Computed values

Crystal  Symmetry  Case  Method  Average volume per atom [Å³ per atom]  measured
LaCdZnAl2  I-4m2  -  BLYP  23.2  -
PdGeTe4  P2/m  -  r2SCAN+rVV10  26.6  -
GaAl2N3  I-4m2  at 6 GPa  PET-OMat-S (machine-learned potential)  10.7  -
Lu6TeO12  R-3  -  DFT-r2SCAN  12.8  -
TiIr2Ga  I4/mmm  -  HSE12s  14.1  -
2H delafossite InCuO2  -  -  PET-MAD-S 1.6 (machine-learned potential)  13.6  InCuO2 (R-3m): volume = 13.60 Å³/atom (diffraction)
YCu2Ga3  P6/mmm  -  DFT-PBEsol  15.9  -
TiNbC2  R3m  -  DFT-PBEsol  10.7  -
1T-palladium diselenide  -  at 10 GPa  DFT-HSE06  17.7  PdSe2 (Pbca) at ambient pressure: volume = 21.20 Å³/atom (diffraction)
zinc-blende beryllium selenide  F-43m  -  PET-OMAD-S (machine-learned potential)  16.9  -
Y2ScInN4  R3m  -  PET-OMAD-S (machine-learned potential)  13.0  -
Cd4Zn3S6Se  R3m  at 4 GPa  Stillinger-Weber (force field)  21.8  -
Al5N2As3  Cm  -  DFT-PBEsol  16.7  -
cubic trivanadium silicide  -  uniaxial strain ε = -1% along [110]  DFT (LDA)  12.2  unstrained V3Si (Pm-3n): volume = 13.24 Å³/atom (diffraction)
gallium monoarsenide  -  uniaxial strain ε = +1.2% along [111]  DFT (LDA)  22.6  unstrained GaAs (F-43m): volume = 22.59 Å³/atom (diffraction)
InLiSn  F-43m  -  r2SCAN+rVV10  22.5  volume = 24.80 Å³/atom (diffraction)